| compound | symmetry | system | theory | remark | volume [Å³/atom] | expt. |
|---|---|---|---|---|---|---|
| Si-III | - | biaxial ε∥ = -1%, (111) plane | DFT-HSE06 | - | 18 | unstrained Si (Ia-3): volume = 18.26 Å³/atom (diffraction) |
| CdMgBaGe2 | F222, no. 22 | - | DFT-PBEsol | - | 24 | - |
| Ga3Mg | I4/mmm, no. 139 | - | PET-OMat-S (machine-learned potential) | - | 19 | - |
| SnTiZrS6 | P3m1, no. 156 | under uniaxial strain of +2% in the [11-20] direction | rVV10 | - | 22 | - |
| PtY2O2 | I4/mmm, no. 139 | - | WC | - | 17 | - |
| CrBiScCuO6 | Cm, no. 8 | - | r2SCAN+rVV10 | - | 11 | - |
| PtSnS2Te2 | P2/m, no. 10 | under uniaxial strain of -1.2% in the [100] direction | r2SCAN+D3(BJ) | - | 26 | - |
| MgHf5 | P4/mmm, no. 123 | - | DFT-HSE06 | - | 23 | - |
| ZnPb4S5 | I-4m2, no. 119 | - | DFT-r2SCAN | - | 32 | - |
| VRb2Cl3F | Immm, no. 71 | under uniaxial strain of +1.6% in the [001] direction | r2SCAN+D3(BJ) | not the ground state | 25 | - |
| Pt3W | P63/mmc, no. 194 | - | r2SCAN+rVV10 | - | 15 | - |
| PbAuAgO2 | C2/c, no. 15 | - | BEEF-vdW | - | 19 | - |
| phi-In2Ag | - | - | TM | - | 22 | volume = 22.17 Å³/atom (diffraction) |
| ZnScY2 | P4mm, no. 99 | - | DFT (LDA) | - | 23 | - |
| Al3Cu2PtZr3 | P-62m, no. 189 | - | DFT-PBEsol | - | 17 | - |
| MgSiF6 | Fm-3m, no. 225 | - | SevenNet-0 (machine-learned potential) | - | 13 | - |
| AlCoZnZr | F-43m, no. 216 | - | HISS | - | 14 | - |
| AlB3As4 | R3m | at 4 GPa | GFN1-xTB (tight binding) | - | 15 | - |
| Cd2CaO3 | P-3m1, no. 164 | - | optPBE-vdW | - | 14 | - |
| Sb4Se3 | R-3m, no. 166 | at p = 3 GPa | rVV10 | - | 28 | - |
| zinc-blende SiGe | F-43m | +2% biaxial strain in the (110) plane | DFT (LDA) | - | 22 | - |
| NiInCu2 | I-4m2 | - | DFT-PBEsol | - | 13 | - |
| BaMgTe2 | Cmcm | - | DFT-PBEsol | - | 36 | - |
| ZrYP2 | R-3m, no. 166 | - | optB88-vdW | - | 21 | - |